{"compound": "MoTiB2(010) slab", "space_group": "Amm2, orthorhombic", "method": "RPBE", "*CO adsorption energy ΔE from RPBE [eV]": -2.69}
{"compound": "scandium carbodiimide", "space_group": "R-3c, rhombohedral", "system": "interstitial Na atom", "method": "DFT-r2SCAN", "relaxation volume Ω_rel of an interstitial sodium atom [Å³]": -0.3, "change in total magnetic moment of the cell on adding one Na atom [Bohr magnetons]": 0.99}
{"compound": "GaLa2Se", "space_group": "Cmcm, orthorhombic", "system": "neutral La vacancy, La-rich regime", "method": "DFT-r2SCAN", "ΔEf [eV]": 2.34}
{"compound": "VTi5C4", "space_group": "C2/m, monoclinic", "method": "DFT-r2SCAN", "net spin moment [μ_B/atom]": 0.00}
{"compound": "tin(II) phosphite", "space_group": "P21/c, monoclinic", "method": "r2SCAN+rVV10", "net spin moment [μ_B/atom]": 0.00}
{"compound": "Sr6ScCrB6O18", "space_group": "R-3, rhombohedral", "method": "DFT-HSE06", "volume [Å3/atom]": 12.0}
{"compound": "Bi2Sn3Sb6", "space_group": "R-3m, rhombohedral", "method": "r2SCAN+rVV10", "net spin moment [μ_B/atom]": 0.00}
{"compound": "In3Au3Ba", "space_group": "Pmmn, orthorhombic", "method": "DFT-r2SCAN", "G-modulus [GPa]": 24, "Young modulus [GPa]": 66}
{"compound": "TiNb2B4", "space_group": "Immm", "method": "DFT-PBEsol", "volume [Å3/atom]": 10.0}
{"compound": "La4As3Se", "space_group": "I4/mmm, tetragonal", "method": "r2SCAN+rVV10", "Wulff shape elongation": 1.02, "flatness of the Wulff construction": 1, "weighted surface energy of the Wulff shape [J/m2]": 0.777, "E_f of a 5 nm nanoparticle [eV atom⁻¹]": -1.783, "particle sphericity from the Wulff construction": 0.81}
{"compound": "In2Zn3S6", "space_group": "P3m1, trigonal", "method": "DFT-HSE06", "computed band gap [eV]": 0.77, "experiment": "optical gap = 2.74 eV (extrapolated as for an indirect gap, at room temperature, by diffuse reflectance, on a powder)"}
{"compound": "Cu2MgSiS4", "space_group": "Pmn21", "method": "derived from a search for surface states (r2SCAN)", "fraction of the bulk semilocal band gap retained at the surface [%]": 100}